Calculated properties

* trigonal Nb2WMoS8 in P3m1, no. 156, +3% biaxial strain in the (0001) plane, other dimensions held: LDA calculated band-gap energy 0.00 eV
* WZ InP: r²SCAN calculated band-gap energy 1.11 eV; vs measured: InP (P63mc): band gap = 1.42 eV (nanostructure, 300 K, photoluminescence)